Computed values

GGA-PBEsol predicts that the (110) surface of PbSn2S2Se [Cmc21] (thickness t = 11.3 Å) (remark: doubtful: the cell's symmetry or starting geometry may have kept it from a lower structure) has a calculated minimum vertical band gap of 0.772 eV.

HISS gives the (110) surface of Sr3BeN2O [P4/mmm] (thickness t = 13.2 Å) a calculated minimum vertical band gap of 2.261 eV.

HSE predicts that Sc4GeO8 [C2/m] has a calculated minimum vertical band gap of 5.428 eV.

HSE predicts that the (010) surface of LaBiO2Se [P21/m] (thickness t = 6.1 Å) has a calculated minimum vertical band gap of 2.964 eV.

HSE gives the (010) surface of Cd2Hg2ZnS5 [Cm] (thickness t = 6.1 Å) a calculated minimum vertical band gap of 2.348 eV.

HSE gives the (100) surface of Ba2ThAg2Se5 [C2/m] (19.0 Å film) a calculated minimum vertical band gap of 1.722 eV.

HSE predicts that the (100) surface of SrGeV2O8 [C2/m] (thickness t = 8.4 Å) has a calculated minimum vertical band gap of 2.584 eV.

TASK predicts that the (001) surface of Na3NbSe4 [I-43m] (thickness t = 11.0 Å) has a calculated minimum vertical band gap of 2.223 eV.

HSE predicts that the (010) surface of MgAl2GeO6 [C2/c] (10.2 Å film) has a calculated minimum vertical band gap of 3.795 eV.

HSE predicts that the (010) surface of BaPdCl4 [Pbcn] (12.4 Å film) has a calculated minimum vertical band gap of 3.203 eV.

HSEsol gives the (100) surface of K2CdSbH [P21/m] (thickness t = 7.1 Å) a calculated minimum vertical band gap of 1.254 eV.

HSE12s predicts that the (110) surface of full-Heusler Sr2AuBi (thickness t = 11.1 Å) has a calculated minimum vertical band gap of 0.761 eV.

HSE predicts that the (10-10) surface of beta-TeO3 (thickness t = 4.3 Å) (remark: doubtful: the cells may differ in a second way, such as a distortion that only some of them made, so their differences needn't come from the stated change) has a calculated minimum vertical band gap of 3.327 eV.

HSE gives the (010) surface of γ-CsPbI3 [Pnma] (thickness t = 9.5 Å) a calculated minimum vertical band gap of 3.585 eV.

mBEEF predicts that a 2D sheet of HgTeCl [P-1] (layer count 4) has a calculated minimum vertical band gap of 0.994 eV.

HISS predicts that the (11-20) surface of RbZnP [P63/mmc] (thickness t = 8.1 Å) has a calculated minimum vertical band gap of 2.186 eV.

sX-LDA predicts that the (010) surface of In5P4Sb [Imm2] (thickness t = 10.6 Å) has a calculated minimum vertical band gap of 0.647 eV.

HISS predicts that the (10-10) surface of MgPb2S2Se [P-3m1] (thickness t = 14.0 Å) has a calculated minimum vertical band gap of 1.796 eV.

HISS gives the (100) surface of InGaSSe [Pmn21] (thickness t = 3.9 Å) a calculated minimum vertical band gap of 2.132 eV.

GGA-PBEsol predicts that the (100) surface of Cu2CdGeS4 [I-42m] (8.2 Å film) has a calculated minimum vertical band gap of 0.851 eV. In the lab, bulk Cu2CdGeS4 (orthorhombic wurtzite-like, Pmn21) shows a band gap of 2.05 eV (quoted from earlier experiment).

HSE predicts that the (001) surface of GeSi3 [Pmmn] (21.9 Å thick hydrogen-passivated film) has a calculated minimum vertical band gap of 1.342 eV.

HSE gives the (010) surface of LiSrAs [Pnma] (thickness t = 6.7 Å) a calculated minimum vertical band gap of 1.609 eV.

r²SCAN gives the (010) surface of BeCdSe2 [Pmc21] (thickness t = 13.9 Å) a calculated minimum vertical band gap of 2.235 eV.

sX-LDA predicts that the (110) surface of Al2SbBi [I-42d] (thickness t = 4.4 Å) has a calculated minimum vertical band gap of 1.690 eV.